DFT results

As measured, unstrained CrSi2 (P6222) has a thermal conductivity of 6.28 W/(m K), a thermal conductivity of 10.5 W/(m K) (single crystal, in the basal plane, 300 K, less the electrons' part) and a thermal conductivity of 14.5 W/(m K) (single crystal, along c, 300 K, less the electrons' part). GGA-PBEsol gives hexagonal chromium disilicide (uniaxial strain ∥ [0001]: -3.6%) a softest optical mode frequency at q = 0 (negative if unstable) of 203.6 cm⁻¹, a lattice thermal conductivity (κ_xx + κ_yy + κ_zz)/3 at 300 K of 25.92 W/(m·K), a lattice thermal conductivity κ_⊥ (normal to c) at 300 K of 20.54 W/(m·K), a phonon thermal conductivity along the c-axis at 300 K of 36.68 W/(m·K) and a Tr(κ_L)/3 at 300 K with zero isotopic mass variance of 27.09 W/(m·K).
HSE06 gives Ba2CuNiGe6 (space group Amm2) (at 2 GPa) a theoretical electronic band gap of 0.00 eV.
HSE06 gives In3AlNP3 (space group Cm, monoclinic) (sheared by +3.6% between the [001] and [010] axes) a theoretical electronic band gap of 0.16 eV.
r²SCAN gives NbRuAs (space group F-43m, cubic) a crystal density of 8.532 g/cm3, an average nearest-neighbor distance of 2.571 angstrom, a unit-cell parameter a of 5.938 angstrom and a mean distance between the niobium site and the 4 closest atoms of 2.571 angstrom.
MS2 predicts that Ti3Pt3Ge2Si (space group P3m1) (remark: doubtful: it includes the strain energy of another functional's geometry) has a heat of formation of -0.88 eV/atom.
rMS-RPBEl gives LaNi4Zn2 (space group I4/mmm, tetragonal) a near-Fermi-level density of states (DOS, window half-width ≈ 0.2 eV) of 0.728 states/eV per atom.
HSE06 gives Nb2WMo2 (space group I4/mmm) a theoretical electronic band gap of 0.00 eV.
SCAN gives TaPtAl (space group F-43m, cubic) (remark: doubtful: it includes the strain energy of another functional's geometry) a heat of formation of -0.97 eV/atom.
PET-OMat-S (machine-learned potential) predicts that Zr2Ir3Cd2 (space group R-3m, rhombohedral) (uniaxial strain ∥ [1-100]: +1.2%) has a strain energy per atom of 1.127 meV/atom and a tension-positive uniaxial stress of 1.534 GPa.
r²SCAN predicts that Zn2PbO4 (space group Fd-3m) has a V/N of 12.2 Å3/atom.
r²SCAN gives Ti2As3S (space group P4mm) a phonon-induced electrical resistivity parallel to the basal plane at 300 K of 31.88 μΩ·cm, a phonon-limited resistivity along the c axis at 300 K of 566.9 μΩ·cm, a total EPC strength λ of 0.457 and an electron mean free path λ (300 K) of 5.383 nm.
GGA-PBEsol gives Ag2TlBiCl6 (space group R3) a single-crystal elastic constant C44 of 4.53 GPa, an isotropic Poisson ratio (VRH) of 0.431, a polycrystalline P-wave velocity of 2.615 km/s, a polycrystalline shear wave velocity of 0.912 km/s and a Debye temperature (elastic) of 102.7 K.